Within PBEsol, cubic Ag2O (Pn-3m) (at 6 GPa) is found to have a mean atomic volume of 16 Å³/atom. In experiments on Ag2O (Pn-3m) at ambient pressure, the volume is 17.50 Å³/atom (diffraction). Within optB88-vdW, nickeline (NiAs) (P63/mmc) (-1.5% uniaxial strain along [0001]) is found to have a mean atomic volume of 15 Å³/atom. Measurements on unstrained NiAs (P63/mmc) find a volume of 14.07 Å³/atom (diffraction). Within r2SCAN, A15 V3Ir (Pm-3n) is found to have a mean atomic volume of 13 Å³/atom. Measurements on it find a volume of 13.70 Å³/atom (diffraction). Within PET-MAD-S 1.6+D3(BJ) (machine-learned potential), defect chalcopyrite CdGa2S4 is found to have a mean atomic volume of 22 Å³/atom. When it is measured, the volume is 22.37 Å³/atom (diffraction). Within SevenNet-0+D3(BJ) (machine-learned potential), rocksalt NaCl ((001) in-plane biaxial strain of +0.75%) is found to have a mean atomic volume of 22 Å³/atom. Experimentally, unstrained NaCl (Fm-3m) has a volume of 22.19 Å³/atom (diffraction). InBPSb (R3m) was studied in PBEsol, where its mean atomic volume equals 21 Å³/atom. HfZrN2 (P-6m2) was studied in PBE, where its mean atomic volume equals 12 Å³/atom. Within PET-MAD-S 1.6 (machine-learned potential), KNa3F4 (Pm-3m) is found to have a mean atomic volume of 14 Å³/atom. B2 TiRu was studied in PET-MAD-S 1.6 (machine-learned potential), where its mean atomic volume equals 15 Å³/atom. In experiments on it, the volume is 14.47 Å³/atom (diffraction). orthorhombic B2NP (Amm2) (uniaxially strained by -4.5% along [100]) was studied in GFN1-xTB (tight binding), where its mean atomic volume equals 10 Å³/atom. Within LDA, monoclinic CuAl (P2/m) is found to have a mean atomic volume of 13 Å³/atom. Experimentally, CuAl (C2/m) has a volume of 14.03 Å³/atom (diffraction). Within rigid-ion Morse (force field), cubic Mg2GeO4 (Fd-3m) is found to have a mean atomic volume of 10 Å³/atom. Experiment gives Mg2GeO4 (Fd-3m) a volume of 10.01 Å³/atom (diffraction).